Computed values

With r2SCAN, we obtain for zirconium titanium lead carbide (Zr3TiPb2C2) in P3m1 a net magnetic moment μ of 0.00 Bohr magnetons per atom.

With r2SCAN, we obtain for lanthanum copper germanide (La3CuGe2) in Pnma a bulk elastic modulus of 60 GPa.

With r2SCAN+D4, we obtain for AuSiP in Cc a ρ of 7.59 g cm⁻³.

Calculations on Sb2O3 in P-3c1 with r2SCAN+rVV10 yield a ρ of 4.40 g cm⁻³ and a crystal binding energy relative to isolated atoms of 4.13 eV atom⁻¹. Measurements on Sb2O3 (phase not stated) find a density of 5.75 g/cm³ (specific gravity of pigment) and a cohesive energy of 4.14 eV per atom (heats of formation).

With r2SCAN+U, we obtain for barium molybdenum oxide (Ba2MoO5) in P4mm a net magnetic moment μ of 0.00 Bohr magnetons per atom.

Calculations on CaTiO3 in P4/mbm with r2SCAN yield a hydrostatic bulk modulus of 188 GPa and a highest Γ-point phonon frequency without LO–TO splitting of 801 cm-1.

Calculations on tetragonal CsPb2Br5 with DD-r2SCANH with spin-orbit coupling yield a calculated band gap E_g of 4.06 eV. When it is measured, the optical gap is 3.4 eV (tetragonal layered, single crystal, UV-vis absorption).

With r2SCAN, we obtain for sodium barium arsenide (NaBaAs) in P-62m a net magnetic moment μ of 0.00 Bohr magnetons per atom.

Calculations on sodium vanadium oxide (NaVO3) in R3c with LDA yield a ρ of 3.99 g cm⁻³. In the lab, NaVO3 (β, metamunirite, Pnma) shows a density of 2.877 g/cm³ (synthetic, specific gravity).

Calculations on silver oxide (AgO) in P4/mbm with r2SCAN, from the optical spectrum yield a Drude plasma energy ħω_p of 3.00 eV.

With HSE06, we obtain for sodium strontium manganese hydride (NaSr2MnH6) in Fm-3m a calculated minimum vertical gap between the valence and conduction bands of 3.11 eV.

Calculations on lithium strontium manganese hydride (LiSr2MnH6) in Fm-3m with r2SCAN+rVV10 yield a ΔH_f of -0.52 eV atom⁻¹.